Computed values

PBEsol predicts that α-PbO2-type tin(IV) oxide (remark: doubtful) has an orientationally averaged electronic relative permittivity ε_r,∞ of 4.835 and a n_∞ (orientational average) of 2.199. Measurements on SnO2 (P42/mnm) find a refractive index of 2 (mean index). Measurements on SnO2 (rutile, P42/mnm) find an electronic permittivity of 3.9.
PBE predicts that AgIn2 (P-3m1) has a computed VBM–CBM gap of 0.0 eV. Experimentally, AgIn2 (C16, I4/mcm) has a band gap of 0 eV (a metal, no gap).
PET-MAD-S 1.6+D3(BJ) (machine-learned potential) predicts that cubic Ba2BiTaO6 (Fm-3m) (-1.5% uniaxial strain along [001]) has a mean atomic volume of 16 A^3/atom.
PBEsol predicts that Cu7 Ni1 (Fm3̄m, no. 225) has a computed VBM–CBM gap of 0.0 eV.
WC gives a sheet of WMoSeTe3 (remark: doubtful) a CBM depth below vacuum of 3.8 eV.
PBEsol predicts that Al1 La2 Mn1 S6 (P4/mmm, no. 123) has a mean atomic volume of 19 A^3/atom.
PET-OMat-S (machine-learned potential) gives Co3 Ni1 Si8 (R3̄m, no. 166) ((101̄0) in-plane biaxial strain of +2%, no out-of-plane cell relaxation) an E(ε) − E(0) of 9.646 meV/atom and a mean in-plane normal stress in the tension-positive convention of 5.590 GPa.
PET-OMat-S (machine-learned potential) gives CaY2CrO6 (R-3) a mean atomic volume of 13 A^3/atom.
r2SCAN gives a sheet of Pt2 S2 Se4 Ti1 (uniaxially strained by +2% along a shortest lattice vector, transverse dimensions unchanged) (remark: doubtful) a CBM depth below vacuum of 5.0 eV.
Stillinger-Weber (force field) gives Hg1 Se2 Zn1 (P3m1, no. 156) (with the lattice vectors of HgZnS₂) (remark: without LO-TO splitting) a highest-frequency Γ mode without LO–TO splitting of 357 cm^-1.
PBE+D3(BJ) gives W4S7Se (P3m1) (at 0.5 GPa) an electron band mass of 0.53 m_e.
PBEsol gives Hf1 O4 W1 (Pc, no. 7) (shear strain of +2.4% between the [001] and [010] directions) a DOS within ~0.4 eV of E_F of 0.336 states/eV per atom, an E(ε) − E(0) of 2.533 meV/atom and a shearing stress of 3.116 GPa.
PBE+U gives Co5 Fe4 O16 Zn3 (P4̄m2, no. 115) a total magnetic moment per atom of 0.6 Bohr magnetons per atom.
PBE gives Mo1 Nb1 W2 (Pmmm, no. 47) (biaxially strained by -1% in the (001) plane) a distance from niobium to the furthest atom in its first coordination sphere of 2.790 Å and a (001) out-of-plane strain of 0.924 %.
PBE gives kagome LuMn6Sn6 (P6/mmm) (spins alternating (10-11) planes) a DOS within ~0.4 eV of E_F of 0.873 states/eV per atom, a highest spin moment of any atom of 3.020 μ_B and an energy relative to the FM-initialized state of 112.6 meV per Mn atom. Experimentally, LuMn6Sn6 (P6/mmm) has an ordered moment of 2.15 μB (for Mn, 2 K, neutron diffraction).
HSE06@PBE predicts that barium carbonate (P6₃/mmc, no. 194) has a computed direct band gap of 6.209 eV.
PET-OMat-S (machine-learned potential) gives Ge1 O6 Si2 (C2, no. 5) (shear strain of +1.5% between the [010] and [100] directions) an E(ε) − E(0) of 0.290 meV/atom and a shearing stress of 0.454 GPa.
PBEsol predicts that Bi1 Li1 Pt1 Rh1 (F4̄3m, no. 216) has a mean atomic volume of 16 A^3/atom.
SevenNet-0 (machine-learned potential) predicts that HfZrTa2O8 (Pm) has a min. optical phonon freq. at Γ (imag. as negative) of 61.54 cm^-1.
PBEsol gives Ge5 Si1 (P2/m, no. 10) an E_f of 0.0 eV/atom.
GFN1-xTB (tight binding) predicts that C2 Ge1 Si1 (C2/m, no. 12) (at p = 6 GPa) has a mean atomic volume of 11 A^3/atom.
PBEsol predicts that La1 Mn2 Na1 O6 (P4/mmm, no. 123) (ferromagnetic) has a highest spin moment of any atom of 2.627 μ_B.
PBE predicts that Pb2 S6 Ta1 Y1 (C2/m, no. 12) (with the lattice vectors of Pb₂BiTaS₆) (remark: doubtful) has a harmonic average of the effective mass of holes over crystal directions of 0.685 m_e.
vdW-DF-cx predicts that Ge1 Pd2 Pt2 Si3 (Pm, no. 6) has a DOS within ~0.2 eV of E_F of 0.285 states/eV per atom.